Simulation summary

Crystal	Symmetry	System	Theory	V/N [Å³/atom]	experiment
tetragonal In₂SbBi	I4̄2d, No. 122	-	PBEsol	36	-
orthorhombic MnFeNi₄	Pmmm, No. 47	-	r2SCAN	11	-
NbIrCo	P63/mmc	-	PET-OMAD-S (machine-learned potential)	14	-
rhombohedral RbK₂LuBr₆	R3, No. 146	-	MACE-MPA-0 (machine-learned potential)	41	-
Ti3Si	Pm-3n	-	r2SCAN	15	-
trigonal tin(IV) oxide	P3₂21, No. 154	-	MACE-MPA-0 (machine-learned potential)	19	SnO2 (P42/mnm): volume 11.91 Å³/atom (diffraction)
tetragonal La₂NiP₂	I4/mmm, No. 139	-	HSE12	25	-
monoclinic Cu₂HgGeS₂Te₂	C2, No. 5	-1% biaxial strain in the (010) plane	PET-OMat-S (machine-learned potential)	24	-
TaNiGe	P-6m2	-	LDA	14	-
monoclinic CSi₄	C2/m, No. 12	-	GFN1-xTB (tight binding)	17	-
Mg2HgI4	R-3m	-	optB86b-vdW	35	-
trigonal GaAlAsSb	P3m1, No. 156	-3.6% biaxial strain in the (0001) plane	r2SCAN	24	-